First-principles data

DFT-HSE06 predicts that PbSnO4 (I-4) has a calculated E$_{gap}$ of 2.63 eV.

DFT-r2SCAN predicts that Zr2Fe3Ga (P63/mmc) has an E$_{form}$ of -0.33 eV atom⁻¹.

r2SCAN+U gives nickel(II) selenate (Cmcm) a largest atom-resolved magnetic moment of 1.72 μB, a μ$_{0M}$ of 0.00 T and an energy of the lowest non-ferromagnetic order relative to the ferromagnetic state of -12 meV per magnetic atom.

DFT-r2SCAN predicts that Na2Ca2Ta3O10 (I4/mmm) has a cell volume per atom of 13.0 Å³ per atom. In experiments on it, the volume is 12.73 Å³/atom (diffraction).

DFT-r2SCAN gives MgTe (F-43m) a net magnetization of 0.00 μB per atom.

r2SCAN+rVV10 gives the (0001) Rb$_{2}$NaP surface (P6$_{3}$/mmc) an ionization potential of 1.81 eV.

DFT-r2SCAN predicts that C15 ZrMo$_{2}$ has a compression modulus of 196 GPa. As measured, it has a bulk modulus of 200.4 GPa.

r2SCAN+U predicts that copper chromate (Cmcm) has a compression modulus of 82 GPa.

DFT-r2SCAN predicts that Li$_{2}$TiTeO$_{6}$ (Pnn2) has a shear modulus of 62 GPa and a Young's modulus of 156 GPa.

DFT-r2SCAN predicts that Ti$_{3}$V$_{2}$Si$_{3}$ (P6$_{3}$/mcm) has a compression modulus of 161 GPa.

DFT-r2SCAN gives HgCd2Te3 (Cc) a net magnetization of 0.00 μB per atom.

DFT-HSE06 gives MnFeGaO$_{4}$ (Imma) an E$_{form}$ of -1.91 eV atom⁻¹.